Q: What does anisotropic Eliashberg theory in PBEsol give for cubic YSn3?
A: The T_c (aniso. Eliashberg) is 5.4 K.

Task: estimate the DD-r²SCANH with spin-orbit coupling result for beta-Zr2N2S.
Answer: calculated bandgap 1.6 eV
Experiment gives Zr2N2S (P63/mmc) an optical gap of 2.9 eV (film, nanostructure, 99 nm, ellipsometry).

Q: What does DFT (r2SCAN) give for Hf2TlC MAX phase?
A: The density is 13.41 g/cm³, the energy relative to competing phases is -41 meV per atom, the cohesion energy is 6.33 eV per atom and the electronic density of states at the Fermi level N(E_F) is 0.23 per eV per atom.
Measurements on it find a density of 13.65 g/cm³ (M2AX (211 MAX phase), theoretical density from lattice parameters).

Task: estimate the a learned potential, on a structure that the potential relaxed and DFT didn't result for YRhH3 (space group Pm-3m).
Answer: mean atomic volume of the structure optimised with a machine-learned potential and not with DFT 9.53 Å³ per atom, E_f (MLIP energy and geometry, not DFT-relaxed) -0.571 eV per atom and ML-potential decomposition energy (negative if stable, structure relaxed by the potential and not by DFT) 88 meV per atom

Q: What does r²SCAN+rVV10 give for Cs2ThBr6 (space group P-3m1)?
A: The highest Γ-point phonon frequency without LO–TO splitting is 192 1/cm, the phonon frequency ω of the strongest Raman-active mode with 120 < ω < 400 cm⁻¹ is 192 1/cm, the absolute Raman efficiency of the dominant line in the 120–400 cm⁻¹ window is 146.1 10⁻⁹ per cm and steradian, the total Raman efficiency S_tot in the 120–400 cm⁻¹ window without LO lines is 151.6 10⁻⁹ per cm and steradian and the peak area of the strongest Raman mode in the 120–400 cm⁻¹ region normalized to the area of the entire spectrum is 29 %.

Q: What does DFT-PBEsol give for LiMg2Pt2Ge2 (space group No. 115)?
A: The net magnetization is 0.0 μB/atom.

Task: estimate the DFT (r2SCAN) result for K2SbO(PO4) (space group No. 129).
Answer: net magnetization 0.0 μB/atom

Task: estimate the DFT-PBEsol result for VSe2 (space group P-3m1).
Answer: calculated bandgap 0.0 eV